DFT results

K2PtTe2 (space group Immm) was studied in PBE, where its theoretical density equals 5.21 g/cm³ and its cohesive energy equals 3.24 eV/atom.
Within r2SCAN+rVV10, Na5InSe4 (space group I222) is found to have an average volume per atom of 27.3 Å³ per atom.
Within r²SCAN, CeCo4B4 (space group P4_2/nmc) is found to have a formation energy per atom of -0.39 eV/atom.
Within r²SCAN, ScCrSi (space group P4/nmm) is found to have a maximum on-site magnetic moment of 2.97 μB, a μ_0M of 0.00 T, an absolute DOS spin polarization at E_F of 0.0 % and an E(lowest non-FM order) − E(FM) of -433.9 meV per magnetic atom.
Within r²SCAN, CaZn2F6 (space group Aea2) is found to have a magnetic moment per atom of 0.00 Bohr magnetons per atom.
hexagonal KLiSO4 was studied in HSE06, where its formation energy per atom equals -1.98 eV/atom.
Within r2SCAN+rVV10, VPSe3 (space group R-3) is found to have a formation energy per atom of -0.60 eV/atom.
Within r²SCAN, Na2Pt2In (space group P-3m1) is found to have a theoretical density of 8.50 g/cm³, a cohesive energy of 3.55 eV/atom and a DOS at the Fermi level of 0.33 per eV per atom.
Within r²SCAN, double perovskite Ca2CrMoO6 is found to have a theoretical density of 4.80 g/cm³, a cohesive energy of 5.79 eV/atom and a DOS at the Fermi level of 0.272 per eV per atom.
LiSrN (space group P4_2/mmc) was studied in r2SCAN+rVV10, where its theoretical density equals 3.37 g/cm³, its signed distance to the hull of all other phases (positive above) equals -16 meV atom⁻¹ and its cohesive energy equals 3.43 eV/atom.
Within r2SCAN+rVV10, PbB2O3F2 (space group P6_3cm) is found to have a shear elastic modulus of 65 GPa and an elastic modulus of 156 GPa.
CsTl4F5 (space group P-1) was studied in r²SCAN, where its calculated energy band gap equals 3.49 eV.
Experimentally, Bi2Te3 (R-3m) has a smallest direct gap of 0.18 eV. rhombohedral Bi2Te3 (space group R-3m) was studied in HSE06, where its calculated minimum direct energy gap equals 0.86 eV.
NiThO3 (space group Pm-3m) was studied in r2SCAN linear response, where its energy width of the spin-wave dispersion from a linear-response (LR) calculation equals 344 meV, its θ_CW (linear response) equals -1002 K and its spin-wave speed c from linear-response exchange parameters equals 115.9 km s⁻¹.
MgMnNi4 (space group F-43m) was studied in r²SCAN, where its magnetic moment per atom equals 0.99 Bohr magnetons per atom.
spinel HgCr2Se4 was studied in PBE, where its average volume per atom equals 23.0 Å³ per atom.
Within r²SCAN, GdN3Se (space group Pm-3m) is found to have an average volume per atom of 11.3 Å³ per atom.
Ca3Pu2As3 (space group P6_3/mcm) was studied in PBE, where its average volume per atom equals 25.9 Å³ per atom.
U2Mn (space group P6/mmm) was studied in r²SCAN, where its magnetic moment per atom equals 0.61 Bohr magnetons per atom.
Sc2Sn3I8Br4 (space group P-1) was studied in r2SCAN+rVV10, where its theoretical density equals 4.58 g/cm³, its signed distance to the hull of all other phases (positive above) equals 36 meV atom⁻¹ and its cohesive energy equals 3.22 eV/atom.
Experimentally, TlSbS2 (P-1) has a volume of 26.66 Å³/atom (diffraction). weissbergite (TlSbS2) (space group P-1) was studied in r²SCAN, where its average volume per atom equals 28.0 Å³ per atom.
Tl2HgO2 (space group R-3m) was studied in r2SCAN+rVV10, where its calculated energy band gap equals 1.37 eV.
YBr3 (space group R-3) was studied in HSE06+D3, where its average volume per atom equals 33.0 Å³ per atom.
Measurements on BaTiO3 (P4mm) find a formation enthalpy of -1659.8 kJ/mol (298 K). orthorhombic perovskite BaTiO3 was studied in r²SCAN, where its formation energy per atom equals -3.41 eV/atom.